Calculated properties

crystal; space group; lab value; functional; result
chalcopyrite CuGaTe2; I-42d; a = 6.013, c = 11.92 Å (chalcopyrite); HSE06; "lattice parameter a 6.064 Å; c lattice constant 12.032 Å"
C14 HfMn2; P63/mmc; a = 5.007, c = 8.237 Å (MgZn2 type (C14)); vdW-DF3-opt2; "lattice parameter a 4.853 Å; c lattice constant 8.072 Å"
Na3Sn2ClF6; R-3c; a = 5.741, c = 43.503 Å (296 K, X-ray diffraction); PBEsol; "lattice parameter a 5.725 Å; c lattice constant 43.013 Å"
La3Se4; I-43d; a = 9.048 Å (Th3P4 type); SCAN; lattice parameter a 9.093 Å